Simulation summary

- trigonal Te (P3221): DFT (PBE) (remark: without LO-TO splitting) highest Γ-point phonon frequency 130 cm-1 [measured: highest zone-centre phonon 141 cm⁻¹ (Raman at room temperature)]
- WRu (P4/mmm): PET-OMat-S (machine-learned potential) (remark: without LO-TO splitting) highest Γ-point phonon frequency 199 cm-1
- Ga2TeSe (P-3m1), -0.75% uniaxial strain parallel to [1-100]: MACE-MPA-0+D3(BJ) (machine-learned potential) (remark: without LO-TO splitting) highest Γ-point phonon frequency 273 cm-1
- In3BAl2N6 (Cm): PET-OMAD-S (machine-learned potential) (remark: without LO-TO splitting) highest Γ-point phonon frequency 1027 cm-1
- cubic CsO4Cl, biaxial ε∥ = +2.4%, (111) plane: revPBE (remark: without LO-TO splitting) highest Γ-point phonon frequency 1002 cm-1
- Ag3VO4 (C2/c), -1.5% biaxial strain in the (001) plane: DFT (PBEsol) (remark: without LO-TO splitting) highest Γ-point phonon frequency 798 cm-1 [measured: unstrained Ag3VO4 (C2/c): highest zone-centre phonon 822 cm⁻¹ (powder, 295 K, Raman spectroscopy)]
- rock-salt GdN, biaxial ε∥ = +1%, (110) plane: DFT (PBE) (remark: without LO-TO splitting) highest Γ-point phonon frequency 130 cm-1
- Cd7S4Se3 (R3m): Stillinger-Weber (force field) (remark: without LO-TO splitting) highest Γ-point phonon frequency 370 cm-1
- Sn2ZrTiO6 (P4/mmm): SevenNet-l3i5 (machine-learned potential) (remark: without LO-TO splitting) highest Γ-point phonon frequency 756 cm-1
- defect chalcopyrite HgIn2Se4, (001) in-plane biaxial strain of +1.5%, no out-of-plane cell relaxation: DFT (PBE) (remark: without LO-TO splitting) highest Γ-point phonon frequency 194 cm-1
- δ′-NbN (P63/mmc), +1.6% biaxial strain in the (0001) plane, other dimensions held: MACE-MPA-0 (machine-learned potential) (remark: without LO-TO splitting) highest Γ-point phonon frequency 601 cm-1
- ScZnAlO4 (R3m), biaxial ε∥ = +2%, (0001) plane: rigid-ion Morse (force field) (remark: without LO-TO splitting) highest Γ-point phonon frequency 774 cm-1
- ReO3-type WO3, -2% uniaxial strain parallel to [110]: PET-OMAD-S (machine-learned potential) (remark: without LO-TO splitting) highest Γ-point phonon frequency 614 cm-1
- Mn3Co6Ga2Si (I4/mmm): MACE-MPA-0 (machine-learned potential) (remark: without LO-TO splitting) highest Γ-point phonon frequency 312 cm-1
- Al3P2As (Imm2), -1% uniaxial strain along [001]: DFT (PBEsol) (remark: without LO-TO splitting) highest Γ-point phonon frequency 433 cm-1
- SnGeSi4 (Imm2), biaxial ε∥ = -1.5%, (001) plane: GFN1-xTB (tight binding) (remark: without LO-TO splitting) highest Γ-point phonon frequency 471 cm-1